At the DFT (r2SCAN) level, Li2Cd2O3 (R-3m) shows an atomic volume of 11.0 Å³/atom. At the r²SCANh level, KAg7Al8O16 (P1, triclinic) shows an atomic volume of 12.8 Å³/atom. At the DFT (r2SCAN) level, MgO (Fm-3m) shows an atomic volume of 9.2 Å³/atom. As measured, it has a volume of 9.34 Å³/atom (diffraction). According to DFT (r2SCAN), RbDyO2 (R-3m, rhombohedral) has an atomic volume of 17.1 Å³/atom. As measured, it has a volume of 16.96 Å³/atom (diffraction). At the DFT (r2SCAN) level, Mg3ZnTe4 (I-42m) shows an atomic volume of 32.5 Å³/atom. According to r²SCAN+rVV10, 1T-SiTe2 (P-3m1) has an atomic volume of 27.9 Å³/atom. According to hybrid DFT (HSE06), La15Mo8SbO48 (Cm) has an atomic volume of 16.0 Å³/atom. According to r²SCAN+rVV10, Ho2NiSb4 (P-4m2, tetragonal) has an atomic volume of 24.2 Å³/atom.